Computed values

- Be₂SnGeAs₄ [I4̄, No. 82]: r2SCAN meta-GGA computed smallest direct gap including spin–orbit coupling (SOC) 1.12 eV
- PtTeBr₂ [P1̄, No. 2]: r²SCAN+rVV10 computed smallest direct gap including spin–orbit coupling (SOC) 0.99 eV
- cubic HfO2 [Fm-3m]: r2SCAN meta-GGA computed smallest direct gap including spin–orbit coupling (SOC) 4.31 eV [experiment: HfO2 (monoclinic, P21/c): smallest direct gap = 5.61 eV (powder, 300 K, diffuse reflectance)]
- scheelite calcium tungstate: r2SCAN meta-GGA computed smallest direct gap including spin–orbit coupling (SOC) 4.56 eV
- Na2Sn2S3 [Cm]: r²SCAN+rVV10 computed smallest direct gap including spin–orbit coupling (SOC) 1.63 eV
- PtS₂Cl₂ [C2/m, No. 12]: r²SCAN+rVV10 computed smallest direct gap including spin–orbit coupling (SOC) 0.99 eV
- SrSnF4 [P4/nmm]: r²SCAN+rVV10 computed smallest direct gap including spin–orbit coupling (SOC) 3.95 eV
- tetradymite-type Bi₂Te₂Se: r²SCAN+rVV10 computed smallest direct gap including spin–orbit coupling (SOC) 0.26 eV [experiment: band gap = 0.3 eV (n-type)]